With SCAN, we obtain for cubic antiperovskite Ca₃GeO (Pm3̄m, cubic) (+3% biaxial strain in the (001) plane) an optical reflectivity at a wavelength of 589 nm of 36.41 %, an index of refraction at 589 nm of 3.338, a 589 nm extinction coefficient of 1.476, an index of refraction at 193 nm of 1.176 and a 193 nm extinction coefficient of 1.515.

Calculations on Pt₃Pd₃V₂ (Fmmm, orthorhombic) with DFT (r2SCAN) yield an aggregate shear-wave velocity VS of 2.654 km/s and a Debye temperature (elastic) of 360.5 K.

With DFT (r2SCAN), we obtain for palmierite-type Nb₂Ba₃O₈ (+1% biaxial strain in the (0001) plane) an a-axis lattice constant of 6.120 Å, a unit-cell edge length c of 21.21 Å, a mass per unit volume of 5.255 g/cm^3, a mean distance to the closest neighbouring atom of 2.029 Å, a distance from barium to the closest atom in its first coordination shell of 2.560 Å and a longest Ba–neighbour distance in the first coordination sphere of 2.786 Å. When unstrained Nb2Ba3O8 (R-3m) is measured, a = 6.048, c = 21.289 Å (diffraction).

Calculations on AlCoMg₂ (P6₃/mmc, hexagonal) with hybrid DFT (HSE06) yield an elastic stiffness coefficient c33 of 88.27 GPa, an elastic stiffness coefficient c44 of 40.93 GPa, a ν (Hill average) of 0.328, a longitudinal wave velocity of the polycrystalline aggregate of 5.934 km/s, an aggregate shear-wave velocity VS of 3.004 km/s and a Debye temperature (elastic) of 395.2 K.

Calculations on Ni₅Mn (P6̄2m, hexagonal) with PET-OMat-S (machine-learned potential) (remark: without LO-TO splitting) yield a highest-frequency Γ mode without LO–TO splitting of 287 cm⁻¹.

With DFT (PBEsol), we obtain for Mg2PbH6 (P-31m) a mean atomic volume of 12.4 Å³/atom.

With DFT (PBEsol), we obtain for NiRuIrSi₃ (Pm, monoclinic) a mass per unit volume of 9.585 g/cm^3, a mean distance to the closest neighbouring atom of 2.370 Å, an a-axis lattice constant of 5.019 Å, a cell parameter along the b axis of 2.904 Å, a unit-cell edge length c of 10.37 Å and a β angle of the conventional unit cell of 90.08 deg.

Calculations on Bi₂Sr₃Se₄Te₂ (R3̄m, rhombohedral) with rVV10 (remark: without LO-TO splitting) yield a highest-frequency Γ mode without LO–TO splitting of 184 cm⁻¹.

With DFT (r2SCAN), we obtain for HfRuRhIn (F-43m) an a-axis lattice constant of 6.415 Å, a mass per unit volume of 12.51 g/cm^3 and a mean distance to the closest neighbouring atom of 2.778 Å.

With r2SCAN+rVV10, we obtain for PdPt₃Fe₄ (Pmmm, orthorhombic) a density of states within about 0.2 eV of the Fermi energy of 0.619 states/eV per atom, a spin polarization near the Fermi level of -55.49 % and a maximum local spin moment of 3.248 Bohr magnetons.

With r2SCAN+D4, we obtain for Ga3Al3P4N2 (P3m1) (-3.6% biaxial strain in the (11-20) plane, other dimensions held) an energy relative to the unstrained structure of 41.10 meV per atom and an average of the two in-plane principal stresses (tension taken as positive) of -11.78 GPa.

Calculations on Fe4Co4N (I4/mmm) (+3.6% shear strain between [110] and [001]) with MACE-MPA-0 (machine-learned potential) yield an energy relative to the unstrained structure of 5.723 meV per atom and a stress in shear of 4.641 GPa.